Simulation summary

compound, symmetry, case, theory, remark, result, experiment
HfNi6Al, P-6m2, -, rev-vdW-DF2, -, V/N 12.0 Å³/atom, -
GaAl2LuN4, "Pmm2, no. 25", -, PET-MAD-S 1.6 (machine-learned potential), -, frequency of the lowest Γ-point optical mode (negative values denote imaginary frequencies) 115.7 1/cm, -
MnF3, Pm-3m, -, HSE06, -, theoretical VBM–CBM gap 0.00 eV, -
RhK2O2F, "P-3m1, no. 164", -, SevenNet-0 (machine-learned potential), -, frequency of the lowest Γ-point optical mode (negative values denote imaginary frequencies) 66.80 1/cm, -
ordered In0.5Al0.5N, "P3m1, no. 156", uniaxial [1-100] strain of +1.6%, PBEsol, -, "frequency of the lowest Γ-point optical mode (negative values denote imaginary frequencies) 142.5 1/cm; mean phonon thermal conductivity κph at a temperature of 300 K 82.58 W/mK; κph(300 K) perpendicular to the c axis 90.36 W/mK; c-axis lattice thermal conductivity at 300 K 67.03 W/mK; κl,avg (300 K, no isotope scattering) 83.42 W/mK", -
La2AgAuO6, Pm, -, DD-RSH-CAM, -, theoretical VBM–CBM gap 3.50 eV, -
wurtzite CdS, P63mc, -, HSE06, -, theoretical VBM–CBM gap 2.21 eV, band gap = 2.42 eV
Ga4In3P6As, "R3m, no. 160", +1.5% (0001) biaxial strain, r2SCAN, -, frequency of the lowest Γ-point optical mode (negative values denote imaginary frequencies) 36.17 1/cm, -
AuCo3Ca2, "R-3m, no. 166", "+2% (10-10) biaxial strain, out-of-plane dimension fixed", r2SCAN+rVV10, -, electronic density of states near the Fermi level (within about 0.2 eV) 0.579 states/eV per atom; spin polarization P close to the Fermi level -55.56 %; highest spin magnetic moment among all atomic sites 1.732 μB, -
Sn2Ge3S2Se3, R3m, -0.75% uniaxial strain along [0001], HSEsol, -, theoretical VBM–CBM gap 0.30 eV, -
Ga2Cu2Ba, "I4/mmm, no. 139", -, PBEsol, -, formation energy per atom -0.21 eV atom⁻¹, -
ordered Sn0.5Ge0.5, "P3m1, no. 156", 3 GPa, LDA, -, frequency of the lowest Γ-point optical mode (negative values denote imaginary frequencies) 35.62 1/cm, -
strontium dioxide (SrO2), "Pna21, no. 33", -, PET-MAD-S 1.6 (machine-learned potential), -, V/N 14.8 Å³/atom, SrO2 (I4/mmm): volume = 13.76 Å³/atom (diffraction)
AgAlO2, P63/mmc, -, r2SCAN, -, V/N 11.0 Å³/atom, volume = 11.09 Å³/atom (diffraction)
GaNiTi2, "P4/mmm, no. 123", -, LDA, -, V/N 13.5 Å³/atom, -
ThCr2Si2-type Co2SrSi2, "I4/mmm, no. 139", -, SevenNet-0 (machine-learned potential), -, formation energy per atom -0.55 eV atom⁻¹, -
Li2PdBa, "R-3m, no. 166", with the lattice vectors of BaPdAg2, PBEsol, -, "electronic density of states near the Fermi level (within about 0.2 eV) 0.649 states/eV per atom; mean carrier speed at the Fermi energy 3.192 10⁵ m/s; direction-averaged Drude plasma frequency 3.019 eV; ħω_p,ab 3.003 eV; c-axis unscreened plasma energy 3.052 eV; orientation-averaged ρλ product 25.83 10⁻¹⁶ Ω m²", -
Nb2N, P63/mmc, -, PBEsol, -, ρ0λ along c 27.09 10⁻¹⁶ Ω m², -
In3AlSbAs3, "Pm, no. 6", -, B1WC, -, theoretical minimum direct band gap 0.260 eV, -
Al4BAs3Sb2, "R3m, no. 160", -, HSE06, -, V/N 23.6 Å³/atom, -
1T-titanium(IV) telluride, "P-3m1, no. 164", -, rev-vdW-DF2, without LO-TO splitting, highest-frequency Γ mode without LO–TO splitting 268 1/cm, -
NbHfTiC3, "Imm2, no. 44", -, mBEEF, -, formation energy per atom -0.87 eV atom⁻¹, -
PtS2Cl2, C2/m, "+2.4% uniaxial strain along [010], other dimensions held", rVV10, -, theoretical minimum direct band gap 0.752 eV, -
Al2Cu2SeSTe2, "C2, no. 5", uniaxial [010] strain of +1.5%, r2SCAN, without LO-TO splitting, highest-frequency Γ mode without LO–TO splitting 381 1/cm, -
Sr2AlAsO6, Fm-3m, "+2% uniaxial strain along [111], other dimensions held", PBEsol, without LO-TO splitting, highest-frequency Γ mode without LO–TO splitting 765 1/cm, -
CdAuZr2, "P4mm, no. 99", -, r2SCAN, -, phonon-induced electrical resistivity parallel to the basal plane at 300 K 16.32 μΩ cm; ρph(300 K) along c 58.24 μΩ cm; electron-phonon interaction constant lambda 0.215; mean free path le of conduction electrons at 300 K 11.46 nm, -
hexagonal close-packed titanium, -, +1.2% (10-10) biaxial strain, HSE06, -, V/N 17.4 Å³/atom, unstrained Ti (P63/mmc): volume = 17.66 Å³/atom (diffraction)
SiSSe, "Ima2, no. 46", 6 GPa, rVV10, -, V/N 21.5 Å³/atom, -
MnFeAl4, P4/mmm, -, SOGGA, -, V/N 12.7 Å³/atom, -
RbNbS2, P-6m2, on the lattice of KNbS2, MGGAC, -, theoretical VBM–CBM gap 0.79 eV, -
ordered Hg0.5Cd0.5S, "Cm, no. 8", -, r2SCAN0, -, theoretical minimum direct band gap 2.066 eV, -
Pt3Ni2Cu, P4/mmm, -, LDA, doubtful, formation energy per atom -0.09 eV atom⁻¹, -